{"compound": "Au", "system": "under 12 GPa pressure", "method": "r2SCAN", "DOS near E_F (about ±0.2 eV) [states/eV per atom]": 0.260, "average Fermi velocity [10⁵ m/s]": 14.55}
{"compound": "Na4I3Cl", "space_group": "Pm-3m", "method": "PBEsol", "K_0 [GPa]": 18}
{"compound": "MgO", "system": "uniaxial strain ε = +0.8% along [001]", "method": "rev-vdW-DF2", "calculated lowest direct band-gap energy E_dir [eV]": 4.540, "measured": "unstrained MgO (Fm-3m): band gap 7.8 eV"}
{"compound": "InB3P4", "space_group": "P-4m2, No. 115", "method": "rSCAN", "remark": "doubtful: it includes the strain energy of another functional's geometry", "E_form [eV/atom]": -0.18}
{"compound": "ScInYN3", "space_group": "P3m1", "method": "PBEsol", "lowest optical phonon frequency at Γ (imaginary shown as negative) [1/cm]": 104.1, "mean high-frequency relative permittivity": 9.360, "mean long-wavelength refractive index": 3.059}
{"compound": "TiNaSe2", "space_group": "R-3m, No. 166", "system": "same cell size and shape as NaTiS2", "method": "AM05", "calculated band gap E_g [eV]": 0.00}
{"compound": "rock-salt KF", "system": "under 9 GPa pressure", "method": "LDA", "calculated lowest direct band-gap energy E_dir [eV]": 7.036, "measured": "KF (Fm-3m) at ambient pressure: band gap 10.8 eV"}
{"compound": "L12 Al3Li", "method": "PBE", "atomic volume [Å³/atom]": 16.3}